Relaxed structures from a DFT study of cubic BN (F-43m) with Mg on 1.56% of the B sites (1.3×10²¹ cm⁻³); periodic array of neutral dopants, at the undoped r2SCAN lattice

They can include metastable forms, forms that only their symmetry keeps from distorting, and reference structures, such as a clean host or a free molecule. Many lattices were held, and may come from another functional.

A doped cell (63 B, 1 Mg and 64 N atoms, net moment 1 μB), relaxed in r2SCAN on the undoped crystal's lattice:
128
Lattice="0 7.2194 7.2194 7.2194 0 7.2194 7.2194 7.2194 0" pbc="T T T"
Mg 0 0 0
B 1.829 1.829 0.025
B 3.61 3.61 0
B 5.391 5.391 0.025
N 2.733 2.733 0.906
N 4.487 4.487 0.906
N 1.052 1.052 1.052
N 6.167 6.167 1.052
B 1.829 0.025 1.829
B 0.025 1.829 1.829
B 3.617 1.809 1.809
B 1.809 3.617 1.809
B 5.411 3.602 1.809
B 3.602 5.411 1.809
B 7.194 5.391 1.829
B 5.391 7.194 1.829
N 2.733 0.906 2.733
N 0.906 2.733 2.733
N 4.512 2.708 2.708
N 2.708 4.512 2.708
N 6.313 4.487 2.733
N 4.487 6.313 2.733
N 8.119 6.32 2.71
N 6.32 8.119 2.71
B 3.61 0 3.61
B 1.809 1.809 3.617
B 5.411 1.809 3.602
B 0 3.61 3.61
B 3.61 3.61 3.61
B 7.22 3.61 3.61
B 1.809 5.411 3.602
B 5.411 5.411 3.617
B 9.023 5.415 3.609
B 3.61 7.22 3.61
B 7.219 7.219 3.609
B 5.415 9.023 3.609
N 4.487 0.906 4.487
N 2.708 2.708 4.512
N 6.313 2.733 4.487
N 0.906 4.487 4.487
N 4.512 4.512 4.512
N 8.123 4.512 4.512
N 2.733 6.313 4.487
N 6.316 6.316 4.514
N 9.926 6.316 4.512
N 4.512 8.123 4.512
N 8.123 8.123 4.514
N 6.316 9.926 4.512
B 5.391 0.025 5.391
B 3.602 1.809 5.411
B 7.194 1.829 5.391
B 1.809 3.602 5.411
B 5.411 3.617 5.411
B 9.023 3.609 5.415
B 0.025 5.391 5.391
B 3.617 5.411 5.411
B 7.22 5.414 5.414
B 10.83 5.415 5.415
B 1.829 7.194 5.391
B 5.414 7.22 5.414
B 9.024 7.219 5.414
B 3.609 9.023 5.415
B 7.219 9.024 5.414
B 5.415 10.83 5.415
N 6.167 1.052 6.167
N 1.052 6.167 6.167
N 4.487 2.733 6.313
N 8.119 2.71 6.32
N 2.733 4.487 6.313
N 6.316 4.514 6.316
N 9.926 4.512 6.316
N 4.514 6.316 6.316
N 8.122 6.317 6.317
N 11.729 6.32 6.32
N 2.71 8.119 6.32
N 6.317 8.122 6.317
N 9.925 8.123 6.316
N 4.512 9.926 6.316
N 8.123 9.925 6.316
N 6.32 11.729 6.32
B 5.391 1.829 7.194
B 3.61 3.61 7.22
B 7.219 3.609 7.219
B 1.829 5.391 7.194
B 5.414 5.414 7.22
B 9.024 5.414 7.219
B 3.609 7.219 7.219
B 7.219 7.219 7.219
B 10.83 7.219 7.219
B 5.414 9.024 7.219
B 9.024 9.024 7.22
B 7.219 10.83 7.219
N 6.32 2.71 8.119
N 4.512 4.512 8.123
N 8.123 4.514 8.123
N 2.71 6.32 8.119
N 6.317 6.317 8.122
N 9.925 6.316 8.123
N 4.514 8.123 8.123
N 8.122 8.122 8.122
N 11.729 8.119 8.119
N 6.316 9.925 8.123
N 9.926 9.926 8.123
N 8.119 11.729 8.119
B 5.415 3.609 9.023
B 3.609 5.415 9.023
B 7.219 5.414 9.024
B 5.414 7.219 9.024
B 9.024 7.22 9.024
B 7.22 9.024 9.024
B 10.83 9.023 9.023
B 9.023 10.83 9.023
N 6.316 4.512 9.926
N 4.512 6.316 9.926
N 8.123 6.316 9.925
N 6.316 8.123 9.925
N 9.926 8.123 9.926
N 8.123 9.926 9.926
N 11.732 9.926 9.926
N 9.926 11.732 9.926
B 5.415 5.415 10.83
B 7.219 7.219 10.83
B 9.023 9.023 10.83
B 10.829 10.829 10.829
N 6.32 6.32 11.729
N 8.119 8.119 11.729
N 9.926 9.926 11.732
N 11.732 11.732 11.732
